r²SCAN predicts that Y3N2 (R-3m) has a volume of 18.5 Å³/atom. r²SCAN gives Sr3Si4P6 (P-1) (no spin) a volume of 22.6 Å³/atom. r²SCAN gives monoclinic LiSnF5 (C2/c) a volume of 13.9 Å³/atom. r²SCAN predicts that HgCd2O3 (R-3m) has a volume of 15.1 Å³/atom. HSE06 gives orthorhombic CaTa2O6 (Pbcn) a volume of 12.7 Å³/atom. In the lab, CaTa2O6 (Pnma) shows a volume of 12.41 Å³/atom (diffraction). revTPSS predicts that hexagonal LaMgAg (P-62m) has a volume of 25.5 Å³/atom. r2SCAN+rVV10 predicts that clausthalite (PbSe) has a volume of 29.0 Å³/atom. As measured, it has a volume of 28.45 Å³/atom (120 K, diffraction). r²SCAN predicts that cubic NiHg4 (Im-3m) has a volume of 22.4 Å³/atom. r2SCAN+rVV10 predicts that Ag2HgSnSe2S2 (C2) has a volume of 25.9 Å³/atom. r²SCAN predicts that cubic inverse perovskite Ca3GeO has a volume of 20.8 Å³/atom. In experiments on it, the volume is 21.14 Å³/atom (diffraction). r²SCAN gives hexagonal EuNi2Ga3 (P6/mmm) a volume of 16.1 Å³/atom. r²SCAN gives triclinic La2B4O9 (P-1) a volume of 10.3 Å³/atom. r²SCAN predicts that elpasolite Rb2NaYF6 has a volume of 17.2 Å³/atom. When it is measured, the volume is 17.59 Å³/atom (diffraction). r²SCAN gives rhombohedral CeThN2 (R-3m) (no spin) a volume of 16.7 Å³/atom. r²SCAN predicts that HgIn2Te2 (Ibam) has a volume of 34.3 Å³/atom. r2SCAN+U predicts that monoclinic Rb2Cu9CdV6O26 (Pm) has a volume of 12.4 Å³/atom.